First-principles data

r²SCAN gives Al$_{6}$N$_{2}$P$_{3}$As (P3m1, #156) (remark: without LO-TO splitting) an ω$_{max}$(Γ) of 744 1/cm.
PET-MAD-S 1.6 (machine-learned potential) gives MgVGe (P4/nmm, #129) (at 6 GPa) (remark: without LO-TO splitting) an ω$_{max}$(Γ) of 327 1/cm.
Stillinger-Weber (force field) predicts that ZnHg$_{3}$S$_{3}$Te (Pmn2$_{1}$, #31) (remark: without LO-TO splitting) has an ω$_{max}$(Γ) of 413 1/cm.
r²SCAN gives Al$_{5}$C$_{3}$N (P6$_{3}$mc, #186) (+1% uniaxial strain along [11-20], other dimensions held) (remark: without LO-TO splitting) an ω$_{max}$(Γ) of 890 1/cm. Experiment gives unstrained Al5C3N (P63mc) a highest zone-centre phonon of 855 cm⁻¹ (powder, Raman backscattering).
HSEsol gives Ti2ZnPb (P4/mmm) (on the lattice of Ti2ZnGa) (remark: without LO-TO splitting) an ω$_{max}$(Γ) of 360 1/cm.
r²SCAN gives SnCGeSi$_{5}$ (Pmm2, #25) (+4.5% shear strain between [001] and [010]) (remark: without LO-TO splitting) an ω$_{max}$(Γ) of 677 1/cm.
PBEsol predicts that NbRuB (P-62m) (remark: without LO-TO splitting) has an ω$_{max}$(Γ) of 593 1/cm.
PET-OMat-S (machine-learned potential) gives KCaBr$_{3}$ (Cmcm, #63) (-2.25% biaxial strain in the (001) plane, other dimensions held) (remark: without LO-TO splitting) an ω$_{max}$(Γ) of 211 1/cm.
PBEsol gives NaGaSiO$_{4}$ (I$\bar{4}$, #82) (remark: without LO-TO splitting) an ω$_{max}$(Γ) of 912 1/cm.
HSE06 gives PtNiAgAl$_{3}$ (P4mm, #99) (remark: without LO-TO splitting) an ω$_{max}$(Γ) of 370 1/cm.
PBEsol gives Zr$_{3}$NbGa$_{2}$C$_{2}$ (P3m1, #156) (remark: without LO-TO splitting) an ω$_{max}$(Γ) of 601 1/cm.
PBEsol gives Ba$_{2}$GaVO$_{6}$ (Fm$\bar{3}$m, #225) (remark: without LO-TO splitting) an ω$_{max}$(Γ) of 723 1/cm.
PBEsol predicts that the lead platinum oxide PbPtO₄ (P2/m, monoclinic) (remark: without LO-TO splitting) has an ω$_{max}$(Γ) of 649 1/cm.
PBEsol predicts that Hf3TiIr4 (Imm2) (-1.5% biaxial strain in the (100) plane, other dimensions held) (remark: without LO-TO splitting) has an ω$_{max}$(Γ) of 247 1/cm.
HSE06 predicts that KCuC$_{2}$ (P4/mmm, #123) (remark: without LO-TO splitting) has an ω$_{max}$(Γ) of 2035 1/cm. Experimentally, KCuC2 (P42/mmc) has a highest zone-centre phonon of 1959 cm⁻¹ (powder, Raman).
MACE-MPA-0+D3(BJ) (machine-learned potential) predicts that PdO2 (R-3m) (remark: without LO-TO splitting) has an ω$_{max}$(Γ) of 510 1/cm.
r²SCAN predicts that W3Fe (Fm-3m) (remark: not the ground state; without LO-TO splitting) has an ω$_{max}$(Γ) of 214 1/cm.
PBEsol gives CaRuCoSi$_{2}$ (I$\bar{4}$m2, #119) (remark: without LO-TO splitting) an ω$_{max}$(Γ) of 437 1/cm.
HSE06+D3(BJ) gives C$_{2}$ClNO (P$\bar{1}$, #2) (at 3 GPa) (remark: without LO-TO splitting) an ω$_{max}$(Γ) of 2376 1/cm.
PET-OMAD-S (machine-learned potential) predicts that Ca$_{2}$HgNAs (P4/mmm, #123) (remark: without LO-TO splitting) has an ω$_{max}$(Γ) of 562 1/cm.
PBEsol predicts that MgGa$_{2}$S$_{2}$Te$_{2}$ (C2, #5) (remark: without LO-TO splitting) has an ω$_{max}$(Γ) of 326 1/cm.
r²SCAN gives Sc$_{3}$SiTe$_{2}$ (Immm, #71) (remark: without LO-TO splitting) an ω$_{max}$(Γ) of 335 1/cm.
MACE-MPA-0+D3(BJ) (machine-learned potential) gives CdZn$_{4}$Se$_{4}$Te (Imm2, #44) (at 0.5 GPa) (remark: without LO-TO splitting) an ω$_{max}$(Γ) of 234 1/cm.
MACE-MPA-0 (machine-learned potential) predicts that CaRhCoP$_{2}$ (I$\bar{4}$m2, #119) (remark: without LO-TO splitting) has an ω$_{max}$(Γ) of 339 1/cm.